crystal	space group	system	functional	remark	result	measured
Sc6YGaO12	R-3	-	HSE06+BSE	-	Eb^exc of the direct-exciton ground state 0.813 eV; energy of the lowest optically active exciton 5.422 eV; n(589 nm) with excitonic effects 2.133	-
Ti2FeIr2PdAl2	P-4m2	-	r2SCAN	-	lowest zone-center optical phonon frequency (negative if imaginary) 110.8 cm⁻¹	-
AgMn2InTe4	I-42m	-1.5% biaxial strain in the (001) plane	MACE-MPA-0+D3(BJ) (machine-learned potential)	-	lowest zone-center optical phonon frequency (negative if imaginary) 35.49 cm⁻¹	-
L12 Ni3Sn	-	-	PBEsol	doubtful: two programs disagree under PBEsol	free-carrier plasma energy averaged over all directions 1.616 eV	-
Be2Al2Si2P5N	P1	-1.2% uniaxial strain along [100]	PBEsol	without LO-TO splitting	highest Γ-point phonon frequency 690 cm⁻¹	-
MgLu3Y2	P4/mmm	-	SevenNet-l3i5 (machine-learned potential)	-	volume 29.4 Å3/atom	-
Mg2PdGa3	Pmm2	-	WC	-	calculated energy band gap 0.00 eV	-
RhPdO2	R-3m	-3% uniaxial strain along [11-20]	rev-vdW-DF2	-	average DOS within approximately ±0.2 eV of the Fermi level 0.174 states/eV per atom; Fermi-surface average of vF 5.069 10⁵ m/s	-
Mg4CuGa	I422	-	r2SCAN+SOC	-	formation energy -0.11 eV per atom	-
Y3SiC	Pm-3m	-	HSE06	without LO-TO splitting	highest Γ-point phonon frequency 452 cm⁻¹	-
Sc2S3	C2/m	-	LDA	-	calculated smallest valence-to-conduction band gap at the same k-point 1.257 eV	Sc2S3 (Fddd): optical gap = 2.53 eV (at an unstated temperature, by diffuse reflectance, on a powder)
CsSnAlF6	P1	-	PET-MAD-S 1.6+D3(BJ) (machine-learned potential)	-	bulk modulus B 26 GPa	-